Calculated properties

rhombohedral Ti₃Ni₄ (R-3), under an applied pressure of 3 GPa / MACE-MPA-0 (machine-learned potential) / cell volume per atom: 13.0 Å³/atom; vs experiment: Ti3Ni4 (R-3) at ambient pressure: volume 13.23 Å³/atom (diffraction)
monoclinic ordered Si₀.₅Ge₀.₂₅Sn₀.₂₅ (P2/m), +1.5% biaxial strain parallel to (010) / r2SCAN-L / calculated E_gap: 0.00 eV
Ce3FeSn (Pm-3m) / PBEsol+SOC / DOS within ~0.2 eV of EF: 3.739 states/eV per atom / maximum local spin moment: 0.306 μ_B / largest orbital moment magnitude on any atom: 0.266 μ_B
FeNb2S6 (Cm), +1.6% uniaxial strain along [010] / rVV10 (remark: doubtful) / hole effective mass (harmonic mean over directions): 1.948 m_e
tetragonal Fe₅Mn₃ (I4/mmm) / r²SCAN / magnetic moment: 3.05 μ_B/atom
monoclinic Ca₂Ti₂SnO₈ (C2/m) / GGA-PBEsol / cell volume per atom: 12.8 Å³/atom
rhombohedral VFe₅Al₂ (R-3m) / HSE06 (remark: doubtful: it includes the strain energy of another functional's geometry) / ΔHf: 0.22 eV atom⁻¹
monoclinic MnCoPd₂Ni₂ (P2/m) / PET-OMat-S (machine-learned potential) / compression modulus: 171 GPa
trigonal Pd₃Ag₆Sn₂Bi (P3m1) / r²SCAN / DOS within ~0.4 eV of EF: 0.298 states/eV per atom
monoclinic HAlSeO₅ (C2/c), keeping the HAlSO₅ lattice / HLE17 / calculated direct gap Eg,dir: 3.942 eV
tetragonal SrPdPb₃ (I4mm) / HSE12 (remark: doubtful) / DOS within ~0.2 eV of EF: 0.275 states/eV per atom
LaAg5S4 (C2/m) / r²SCAN / ΔHf: -0.69 eV atom⁻¹
Pb2RuTaO6 (P4/mmm), at 15 GPa / HSE06 / magnetic moment: 0.10 μ_B/atom
L10 NiPd / GGA-PBEsol / elastic tensor component C12: 127.1 GPa / elastic tensor component C13: 181.2 GPa / elastic tensor component C33: 259.6 GPa / elastic tensor component C44: 122.4 GPa / maximum local spin moment: 0.774 μ_B / VRH Poisson's ratio: 0.327
trigonal PbCd₂Se₂Te (P3m1) / PET-OMAD-S (machine-learned potential) / ΔHf: -0.41 eV atom⁻¹
orthorhombic Co₂Pd₆Ni (Fmmm), -0.75% biaxial strain parallel to (001) / r²SCAN / DOS within ~0.2 eV of EF: 0.791 states/eV per atom / spin polarization near EF: -60.73 % / maximum local spin moment: 2.237 μ_B / strain-induced change in total energy: 0.964 meV per atom / average of the two in-plane principal stresses (tension taken as positive): -1.471 GPa
cubic Cr₃Ge (Fm-3m), -0.5% biaxial strain parallel to (111) / PBEsol+DMFT / max. long-lived d moment (PM state): 0.610 μ_B / max. d-shell μ_inst: 2.098 μ_B / mass enhancement factor: 1.602
Hf2SiGeO8 (I-4m2) / ωB97X / E_onset (α = 10 μm⁻¹): 12.81 eV / reflectance (589 nm): 6.107 % / index of refraction n for 589 nm light: 1.657 / imaginary part of the refractive index at 589 nm: 0.000 / index of refraction n for 193 nm light: 1.727 / imaginary part of the refractive index at 193 nm: 0.000
HgCr2O4 (I41/amd), -3% biaxial strain in the (100) plane / r²SCAN / cell volume per atom: 11.3 Å³/atom; vs experiment: unstrained HgCr2O4 (Fd-3m): volume 11.53 Å³/atom (293 K, diffraction)
orthorhombic YCoAlGa (Cmc2₁) / r²SCAN / ΔHf: -0.52 eV atom⁻¹
monoclinic ordered LiAl₀.₅Ga₀.₅Te₂ (Pc) / GAM / calculated E_gap: 1.64 eV
tetragonal Ba₃ZnP₂O (P4/mmm), under an applied pressure of 3 GPa / ωB97X / calculated E_gap: 5.58 eV
tetragonal Ag₈Ge (I4/mmm) / GGA-PBEsol / compression modulus: 114 GPa
trigonal ordered W₀.₅Mo₀.₅AsBr (P3m1), -1% biaxial strain parallel to (0001) / vdW-DF / electron band mass: 0.49 m_e